Calculated properties

crystal, space group, method, remark, ΔH_f [eV per atom], measured
MgNi₂Sb, "Fm3̄m, cubic", optB88-vdW, -, -0.23, -
In4AlP4As, I-4m2, LDA+SOC, doubtful: it includes the strain energy of another functional's geometry, -0.27, -
Ta₃TiW₂C₃, "P3m1, trigonal", DFT (r2SCAN), -, -0.51, -
La5C, R-3m, rev-vdW-DF2, -, -0.03, -
Ta2CuPdAl2, C2/m, DFT (PBEsol), -, -0.38, -
Ba₂HfTaO₆, "Fm3̄m, cubic", DFT (r2SCAN), -, -3.45, -
CaZn2In, P4/mmm, hybrid DFT (HSE06), -, -0.15, -
L12 CrNi3, Pm-3m, RPA@PBEsol, doubtful: it includes the strain energy of another functional's geometry, 0.01, -
Cu₄TiTe₃S, "Cm, monoclinic", DFT (r2SCAN), -, -0.44, -
ordered Sc₂Te₁.₇₅S₁.₂₅, "C2, monoclinic", DFT (r2SCAN), -, -1.73, -
Mg₄IrRhSn₂, "P6̄m2, hexagonal", PET-OMAD-S (machine-learned potential), -, -0.45, -
V2AlC, R3m, SCAN, -, -0.59, "V2AlC (P63/mmc): formation enthalpy = -188 kJ/mol (give or take 0.037, at 298 K, from a reaction's equilibrium temperature)"
In₅GaP₂Bi₄, "C2, monoclinic", hybrid DFT (HSE06), -, -0.10, -
BeCu₂Br₄, "I4̄2m, tetragonal", DFT (PBEsol), -, -0.68, -
Zn2SSe, I-42d, DFT-LDA, -, -0.81, -
YSc₂InN₄, "Pmmm, orthorhombic", LAK, doubtful: it includes the strain energy of another functional's geometry, -1.45, -